Calculated properties

Experimentally, LaCoO3 (Pm-3m) at ambient pressure has a = 3.82 Å (diffraction). Experimentally, LaCoO3 (R-3c) at ambient pressure has a density of 7280 kg/m³ (298 K, theoretical density from lattice constants).
Q: What does r²SCAN give for cubic perovskite lanthanum cobaltite (under 5 GPa)?
A: The lattice constant a is 3.783 Å, the density is 7.540 g/cm³, the mean distance to the nearest neighbour is 2.048 Å, the shortest distance from Co to its first shell of neighbours is 1.892 Å, the longest distance from Co to its first shell of neighbours is 1.892 Å and the change in volume is -2.318 %.

Q: What does r²SCAN+D3(BJ) give for tungsten diarsenide [I4/mmm, tetragonal]?
A: The lattice constant a is 3.091 Å, the lattice constant c is 11.39 Å, the density is 10.18 g/cm³ and the mean distance to the nearest neighbour is 2.652 Å.

Q: What does PBEsol give for Pt3PdGeSi3 [Pm, monoclinic] (under uniaxial strain of -2.4% in the [010] direction)?
A: The lattice constant a is 5.663 Å, the lattice constant b is 3.506 Å, the lattice constant c is 6.074 Å, the density is 11.68 g/cm³, the mean distance to the nearest neighbour is 2.446 Å and the shortest distance from Pt to its first shell of neighbours is 2.424 Å.

Q: What does LDA give for Ag2InGaTe4 [Fmm2, orthorhombic] (under uniaxial strain of +2.4% in the [010] direction)?
A: The lattice constant a is 8.775 Å, the lattice constant b is 9.016 Å, the lattice constant c is 12.41 Å, the density is 6.159 g/cm³, the mean distance to the nearest neighbour is 2.674 Å and the shortest distance from In to its first shell of neighbours is 2.812 Å.